Simulation summary

orthorhombic K₄GeSe₄ in Pnma was studied in r2SCAN+rVV10, where its mean atomic volume equals 34.1 Å³ per atom.

tetragonal Sc₂Ni₂Sn in P4/mbm was studied in r2SCAN, where its mean atomic volume equals 16.8 Å³ per atom. As measured, Sc2Ni2Sn (P4/mbm) has a volume of 17.00 Å³/atom (diffraction).

cristobalite-type phosphoryl nitride in I2₁2₁2₁ was studied in HSE06, where its mean atomic volume equals 12.7 Å³ per atom.

Within r2SCAN, monoclinic KNd₂NbO₆ in C2/m is found to have a mean atomic volume of 15.2 Å³ per atom.